Simulation summary

- CuPt-type Ga<sub>2</sub>SbAs: HSE06 theoretical bandgap 0.00 eV [experimental value: GaAs0.5Sb0.5 (alloy, F-43m): band gap 0.81 eV]
- SnO<sub>2</sub> (space group C2/c): RPBE theoretical bandgap 1.15 eV [experimental value: SnO2 (P42/mnm): band gap 3.5 eV (approximate)]
- SnSi<sub>7</sub>C<sub>8</sub> (space group Pm), +1.5% biaxial strain parallel to (001), zero out-of-plane strain: HSE06@PBE theoretical bandgap 2.55 eV
- CrTaS<sub>2</sub>Se<sub>2</sub> (space group P3m1): optB88-vdW theoretical bandgap 0.00 eV
- coesite (SiO2) (space group C2/c), +0.75% biaxial strain in the (001) plane: HSE06@PBE theoretical bandgap 7.63 eV [experimental value: unstrained SiO2 (quartz, P3121): band gap 9.0 eV (approximate)]
- PbBi<sub>2</sub>Se<sub>4</sub>, 2D sheet, +3% in-plane uniaxial strain perpendicular to the shortest lattice vector: SCAN theoretical bandgap 0.92 eV
- Mg<sub>2</sub>CdSn<sub>5</sub>O<sub>8</sub> (space group Pm), at 2 gigapascals: HSEsol theoretical bandgap 0.48 eV
- CaZn<sub>2</sub>S<sub>2</sub>Te (space group Imm2): PBEsol theoretical bandgap 0.52 eV
- MoAsI (space group Pnma): r2SCAN+rVV10 theoretical bandgap 0.00 eV
- Cs<sub>2</sub>NaI<sub>3</sub> (space group P-3m1): PBEsol theoretical bandgap 3.57 eV
- CoPtNi<sub>2</sub> (space group R-3m): LDA theoretical bandgap 0.00 eV
- LiH (space group Fm-3m): HSE06@PBE theoretical bandgap 3.97 eV
- LaScO<sub>3</sub> (space group P3m1): PBE theoretical bandgap 3.50 eV [experimental value: LaScO3 (Pnma): band gap 6.0 eV (onset of optical conductivity)]
- ZnTe (space group F-43m), +3.6% equibiaxial strain in (001): PBE theoretical bandgap 0.76 eV [experimental value: unstrained ZnTe (F-43m): band gap 2.26 eV (298 K)]
- AuIn<sub>4</sub> (space group C2/m), -1% equibiaxial strain in (100): MS2 theoretical bandgap 0.00 eV
- KSbO<sub>2</sub> (space group R-3m): PBEsol (remark: doubtful: the gap is so narrow that the bands may be crossed or inverted) theoretical bandgap 0.08 eV